First-principles data

[revPBE+D3] rock-salt LaS (Fm-3m): C33 = 226 GPa, C44 = 20.2 GPa, C66 = 20.2 GPa
[optB88-vdW] Bi₂Pb₃S₆ (Cmcm): C33 = 88.9 GPa, C44 = 0.9 GPa, C66 = 36.9 GPa
[r2SCAN+rVV10] LuIr2 (Fd-3m): atomic volume = 17.1 Å³/atom [experimental value: volume = 17.18 Å³/atom (diffraction)]
[revTPSS] YAB (YAl3(BO3)4) (R32): length of lattice vector a = 9.322 Å, unit-cell edge length c = 7.234 Å [experimental value: a = 9.295, c = 7.243 Å (huntite type, single crystal, X-ray diffraction)]